Calculated properties

| Crystal | Symmetry | System | Functional | Remark | Result | experiment |
|---|---|---|---|---|---|---|
| tetragonal Cs2KMoBrF5 | I4mm, no. 107 | -1.5% biaxial strain parallel to (001) | r2SCAN+D3(BJ)-ATM | - | cell volume per atom 23 Å³/atom | - |
| tetragonal MgY2SiO6 | I4/m, no. 87 | - | r2SCAN | - | lowest ω_opt(Γ) (< 0 if imaginary) -169.1 cm-1; average high-frequency dielectric constant 4.006; n∞ (orientational average) 2.002; Δn (ne − no) 0.098 | - |
| rhombohedral AgNa2YCl6 | R3, no. 146 | - | PET-OMAD-S (machine-learned potential) | - | lowest ω_opt(Γ) (< 0 if imaginary) 50.81 cm-1 | - |
| 1T-palladium diselenide | - | ε_[0001] = +2%, uniaxial | WC | - | density of states within about 0.2 eV of the Fermi energy 0.412 states/eV per atom; ⟨vF⟩ 4.894 10⁵ m/s | - |
| cubic aluminium vanadate | F-43m, no. 216 | +2% (001) biaxial strain, out-of-plane dimension fixed | LDA | - | elastic strain energy 10.52 meV/atom; average of the two in-plane principal stresses (tension taken as positive) 3.937 GPa | - |
| chalcostibite copper antimony disulfide | - | - | PET-OMAD-S (machine-learned potential) | - | average κL at 300 K 2.845 W/m-K; isotopically pure lattice thermal conductivity κ_pure at 300 K, averaged over x, y and z 2.855 W/m-K | thermal conductivity 1.5 W/(m K) (300 K) |
| orthorhombic V5Ag | Cmmm, no. 65 | - | r2SCAN | - | crystal density 7.237 g/cc; average nearest-neighbor distance ⟨dNN⟩ 2.478 angstrom; cell length a 4.466 angstrom; lattice parameter b 12.28 angstrom; c 3.035 angstrom; mean bond length between the Ag site and its 14 nearest neighbours 2.840 angstrom | - |
| tetragonal Ti3TaIn2 | P4/mmm, no. 123 | - | r2SCAN-L | - | cell volume per atom 19 Å³/atom | - |
| orthorhombic La2Cu | Pnnm, no. 58 | - | PBEsol | - | cell volume per atom 29 Å³/atom | - |
| orthorhombic Cu2MnGeS2Te2 | Fmm2, no. 42 | - | TASK | - | magnetic moment 0.6 μ_B/atom | - |
| tetragonal YAg2Zn2 | I4/mmm, no. 139 | +2.4% biaxial strain parallel to (110) | HSEsol | - | calculated electronic band gap 0.0 eV | - |
| tetragonal Cs2AsCl5 | I4mm, no. 107 | - | TPSS | - | directional harmonic mean hole mass ⟨1/mh*⟩⁻¹ 3.409 m₀ | - |
| monoclinic sodium azide | C2/m, no. 12 | - | r2SCAN+D3(BJ) | - | ω_max(Γ) of the simulation cell 2197 cm-1 | - |
| CaCdBi2S4Br2 | C2/m | - | r2SCAN | - | crystal density 5.378 g/cc; average nearest-neighbor distance ⟨dNN⟩ 2.669 angstrom; cell length a 13.13 angstrom; lattice parameter b 4.060 angstrom; c 9.946 angstrom; conventional-cell β 90.11 ° | - |
| orthorhombic Ta6Cd3Ag | Amm2, no. 38 | - | r2SCAN | - | density of states within about 0.2 eV of the Fermi energy 0.461 states/eV per atom | - |
| cubic Ru2GaGe | Fm-3m, no. 225 | - | r2SCAN | - | calculated electronic band gap 0.0 eV | - |
| tetragonal Fe2CoNiPd4P4 | I-42m, no. 121 | - | LAK | - | density of states within about 0.4 eV of the Fermi energy 0.359 states/eV per atom | - |
| orthorhombic HfTiPd2W2 | Imm2, no. 44 | - | PBEsol | - | density of states within about 0.2 eV of the Fermi energy 1.034 states/eV per atom | - |
| Eu4STe3 | C2/m | - | r2SCAN | - | magnetic moment 3.5 μ_B/atom | - |
| rhombohedral pentacopper silicide | R32, no. 155 | - | r2SCAN+SOC | - | cell volume per atom 12 Å³/atom | - |
| chalcopyrite cadmium germanium arsenide | I-42d, no. 122 | shear strain of +3.6% between the [001] and [110] directions | r2SCAN | - | average nearest-neighbor distance ⟨dNN⟩ 2.487 angstrom; d_min(Ge–first shell) 2.430 angstrom; longest Ge–X distance (X = first-shell neighbor) 2.463 angstrom | - |
| triclinic Mg2Hg4Se3S3 | P1, no. 1 | - | r2SCAN | - | cell volume per atom 27 Å³/atom | - |
| tetragonal KAlS2 | I-4m2, no. 119 | - | rMGGAC | - | directional harmonic mean hole mass ⟨1/mh*⟩⁻¹ 1.222 m₀ | - |
| rhombohedral InAlS3 | R3c, no. 161 | ε_[0001] = -3%, uniaxial | PET-OMat-S (machine-learned potential) | - | cell volume per atom 20 Å³/atom | - |
| cubic TaRhRuCu | F-43m, no. 216 | - | HSE06 | - | calculated electronic band gap 0.0 eV | - |
| AgInGeS4 | I-4 | - | r2SCAN | - | formation energy per atom -0.5 eV atom⁻¹ | - |
| AlSb | P63/mmc | - | PBEsol+D3 | doubtful | density of states within about 0.2 eV of the Fermi energy 0.343 states/eV per atom | - |
| InBPAs | P3m1 | - | PBEsol | - | elastic constant C33 234.8 GPa; elastic constant C44 38.86 GPa; polycrystalline Poisson's ratio ν (Hill average) 0.266; empirically estimated Vickers hardness 6.944 GPa; aggregate compressional wave velocity VP 5.350 km s⁻¹; transverse wave speed cT in a polycrystalline solid 3.021 km s⁻¹ | - |
| rhombohedral CdInSbSe | R3m, no. 160 | - | revTPSS | doubtful: it includes the strain energy of another functional's geometry | formation energy per atom -0.3 eV atom⁻¹ | - |
| tetragonal SrCu2O2 | I41/amd, no. 141 | - | r2SCAN+D4 | - | formation energy per atom -1.5 eV atom⁻¹ | - |
| normal spinel zinc orthostannate | Fd-3m, no. 227 | constrained to the Zn2PbO4 lattice | AM05 | - | lowest ω_opt(Γ) (< 0 if imaginary) 84.31 cm-1 | - |
| tetragonal LaPtSi | I41md, no. 109 | -0.5% biaxial strain parallel to (001) | r2SCAN | - | lowest ω_opt(Γ) (< 0 if imaginary) 70.53 cm-1 | - |